formula, space group, case, lab value, theory, remark, result
Sn4PS2Cl, C2, (221) surface, -, r²SCAN+rVV10, -, surface energy γ 0.34 J m⁻²
MoTiTeSeS2, #164, -, -, rev-vdW-DF2, -, net magnetic moment μ 0.00 μB per atom
VO5As, #85, -, -, r²SCAN+U, -, density 3.97 g/cc; E_hull (compound itself excluded from the hull) 11 meV per atom
CuBS2, I-42d, carriers: holes, -, "PBEsol, with the gap widened to HSE06's", -, ion-clamped dielectric constant (E_g increased to the HSE06 value) 7.3; total (electronic + ionic) dielectric constant with the gap shifted to that of HSE06 8.5
ZrHf2N4, #63, -, -, r2SCAN meta-GGA, -, net magnetic moment μ 0.00 μB per atom
Sc4As3Te, #166, spin-orbit: if heavy, -, "Ziman's formula (on r²SCAN's electron-phonon coupling, with PBEsol's spin-orbit correction)", -, (1/ρ)(dρ/dT) of the phonon-limited resistivity at 300 K in r2SCAN with any SOC correction 0.383 % per K
NiRaO3, #194, -, -, r²SCAN+U, -, density 7.90 g/cc; E_hull (compound itself excluded from the hull) -83 meV per atom
BaSe2, #15, -, -, HSE06 hybrid DFT, -, computed bandgap energy 1.64 eV
GaIn3Se4, #156, -, -, HSE06 hybrid DFT, -, computed bandgap energy 1.26 eV
MoZnO2, #131, temperature: 300, -, Boltzmann equation in r²SCAN+U, -, "relative contribution of phonon coherences to the lattice thermal conductivity at 300 K (BTE, r2SCAN+U) 1.08 %"
Nd2BiO2, I4/mmm, -, -, r2SCAN meta-GGA, -, difference in %R between polarizations (λ = 633 nm) 51 points; red-green coordinate a* minus yellow-blue coordinate b* 37
Ru4ThAs10P2, #44, -, -, r2SCAN meta-GGA, -, volume 17.8 Å3/atom
La2Sn2O7, Fd-3m, temperature: 300, -, "Boltzmann equation in PET-MAD, on a structure that the potential relaxed and DFT didn't", -, "relative coherence contribution to the lattice thermal conductivity at 300 K (BTE, machine-learned potential) 7.68 %; four-phonon scattering rate normalized to the total rate for heat-carrying phonons at 300 K (BTE with MLP force constants) 8.5 %; MFP below which phonons contribute 50% of κ_lat at 300 K (ML potential, BTE) 55.9 nm; 300 K lattice thermal conductivity (LTC) along a from the Peierls–Boltzmann equation using a machine-learned potential 5.99 W/(m K); lattice thermal conductivity κ_b at 300 K from BTE calculations with an ML potential 5.99 W/(m K); c-axis lattice thermal conductivity at 300 K from the Boltzmann transport equation with a machine-learned potential 5.99 W/(m K)"
BiDyNdO4I, #99, -, -, HSE06 hybrid DFT, -, volume 19.0 Å3/atom
RuSn2, Cmce, -, RuSn2 (I4/mcm): volume = 19.37 Å³/atom (diffraction), r2SCAN meta-GGA, -, volume 20.8 Å3/atom
Hf3As4, I-43d, (100) surface, -, r2SCAN meta-GGA, -, surface energy γ 0.88 J m⁻²
Th2CN, R-3m, -, -, r2SCAN meta-GGA, -, density 11.05 g/cc; E_hull (compound itself excluded from the hull) -3 meV per atom; crystal binding energy relative to isolated atoms 7.17 eV per atom; N(E_F) 0.31 per eV per atom
Bi6O6TeBr4, #139, -, -, "r²SCAN with the gap of HSE06, with independent particles", -, k_film(248 nm) 1.61; film n at 248 nm 2.83
SnCu2Mg2Ge, #115, -, -, "r²SCAN, from the optical spectrum", -, free-carrier plasma energy 6.75 eV
NaAlBiSb3, Pnma, (001) surface, -, r²SCAN+rVV10, -, ionization potential (IP) 4.20 eV
In3GeO6, #36, -, -, r2SCAN meta-GGA, -, heat of formation -1.67 eV per atom
GaMn3Ti3Ge2, #189, "double counting: fixed, bands: r2scan, kelvin: 600", -, "r²SCAN+DMFT at 600 K with a fixed double counting, paramagnetic, with an assumed rate for phonons", -, ρ(T = 600 K) calculated within DMFT 188 micro-ohm cm; DMFT Seebeck coefficient at 600 K 0.0 uV/K
Pt2PdMnO6, #65, -, -, r²SCAN+U, -, net magnetic moment μ 0.00 μB per atom
CdPrRbS3, #186, -, -, DD-RSH-CAM, 4f levels left out, computed bandgap energy 3.77 eV
Bi2Ga2NaKSb6, #31, -, -, HSE06 hybrid DFT, -, computed lowest direct bandgap 0.70 eV
Bi17Te2, #166, -, -, r²SCAN+rVV10, -, computed bandgap energy 0.00 eV
Ge3Se4, #166, -, -, optB86b-vdW, -, net magnetic moment μ 0.00 μB per atom
InTe, #194, spin-orbit: if heavy, -, "the Boltzmann equation for a metal (r²SCAN, scaled by Ziman's formula, with PBEsol's spin-orbit correction)", -, electron-phonon resistivity at 77 K in the Ziman approximation 6.47 micro-ohm cm
NaCuO, I4/mmm, temperature: 300, -, Boltzmann equation in the hybrid HSE06, -, "mean phonon thermal conductivity at 300 K from Boltzmann transport with the HSE06 hybrid functional 4.54 W/(m K); LTC in the most thermally resistive direction at 300 K from the phonon Boltzmann equation at the HSE06 level 4.45 W/(m K); lattice thermal conductivity anisotropy ratio κ_max/κ_min at 300 K (BTE, HSE06) 1.03; phonon ⟨Γ/ω⟩ at 300 K (HSE06, BTE) 2.00 %; coherence (tunnelling) conductivity normalised to total κ_L at 300 K (HSE06 + BTE) 6.00 %"
Sn2Ti2Cd3CaO12, #1, -, -, HSEsol, -, heat of formation -2.20 eV per atom
NbMnLaSrO6, #7, -, -, Boltzmann equation in the hybrid HSE06, -, "coherence (tunnelling) conductivity normalised to total κ_L at 300 K (HSE06 + BTE) 19.16 %; phonon ⟨Γ/ω⟩ at 300 K (HSE06, BTE) 3.70 %"
Heusler SnHfCo2, -, -, -, r2SCAN meta-GGA, -, computed bandgap energy 0.00 eV